Q: What does r2SCAN meta-GGA give for trigonal Hf2ZrO6 [P-3m1, trigonal]?
A: The lattice constant a is 3.573 Å, the lattice constant c is 8.752 Å, the density is 9.339 g/cm³ and the mean distance to the nearest neighbour is 2.178 Å.

Task: estimate the GGA-PBE result for monoclinic ordered In0.25Ga0.25Al0.5N [Pm, monoclinic].
Answer: calculated band gap 1.7 eV

Q: What does DFT-LDA give for monoclinic Li2GaVO4 [C2/m, monoclinic] (lattice parameters set to Li2GaAlO4 values)?
A: The density of states within about 0.2 eV of the Fermi level is 0.355 states/eV per atom, the spin polarisation near the Fermi level is 99.25 % and the largest spin moment on one atom is 1.752 μB.

Task: estimate the r2SCAN+SOC result for an atomically thin sheet of Sn2PNCl2 (remark: doubtful).
Answer: electron affinity 5.0 eV

Q: What does GGA-PBEsol give for hexagonal ZrSiO4 [P-6m2, hexagonal]?
A: The calculated band gap is 5.0 eV.
Measurements on ZrSiO4 (body-centred tetragonal, I41/amd) find a band gap of 6.5 eV (approximate experimental value).

Q: What does r2SCAN meta-GGA give for hexagonal CdAl2SnO6 [P-6m2, hexagonal]?
A: The formation energy is -1.8 eV/atom.

Q: What does GGA-PBEsol give for tetragonal Fe5Co2Pt2Pd [P4/mmm, tetragonal]?
A: The density is 11.99 g/cm³, the mean distance to the nearest neighbour is 2.532 Å, the lattice constant a is 2.693 Å, the lattice constant c is 17.06 Å and the mean distance from the Pd site to its 12 nearest neighbours is 2.662 Å.

Q: What does rev-vdW-DF2 give for Ge4SSe3 [Pm] (-2.4% biaxial strain in the (001) plane)?
A: The longest distance from S to its first shell of neighbours is 2.482 Å and the strain normal to the (001) plane is 0.755 %.

Task: estimate the GGA-PBEsol result for rock-salt SiC.
Answer: density of states within about 0.2 eV of the Fermi level 0.144 states/eV per atom and energy relative to the zinc blende structure 659.7 meV/atom

Q: What does SevenNet-l3i5 (machine-learned potential) give for tetragonal ordered In0.5Al0.5P0.5Sb0.5 [P-4m2, tetragonal]?
A: The bulk modulus is 51 GPa.

Task: estimate the r2SCAN meta-GGA result for rhombohedral Zr4WC5 [R-3m, rhombohedral] (biaxially strained by +1% in the (0001) plane).
Answer: calculated band gap 0.0 eV

Q: What does DFT-LDA give for alpha-Al2O3 [R-3c, rhombohedral]?
A: The volume is 8 Å³/atom.
As measured, Al2O3 (R-3c) has a volume of 8.47 Å³/atom (300 K, diffraction).

Q: What does GW (G₀W₀@PBE) give for trigonal Al3Sb2As [P3m1, trigonal]?
A: The calculated smallest direct gap is 0.802 eV.

Q: What does PBE+D3(BJ) give for hexagonal ReSTe [P-6m2, hexagonal] (under 4 GPa)?
A: The lattice constant a is 3.250 Å, the lattice constant c is 12.34 Å, the density is 10.17 g/cm³, the mean distance to the nearest neighbour is 2.544 Å, the shortest distance from Re to its first shell of neighbours is 2.390 Å and the longest distance from Re to its first shell of neighbours is 2.699 Å.

Q: What does GGA-PBE give for cubic ordered Ge0.5Sn0.5O2 [F-43m, cubic]?
A: The Poisson's ratio (Hill average) is 0.403, the longitudinal speed of sound in a polycrystal is 6.365 km/s, the transverse speed of sound in a polycrystal is 2.563 km/s and the elastic Debye temperature is 294.8 K.

Task: estimate the GGA-PBEsol result for hexagonal RbC8 [P6/mmm, hexagonal] (biaxially strained by -2% in the (0001) plane).
Answer: volume 13 Å³/atom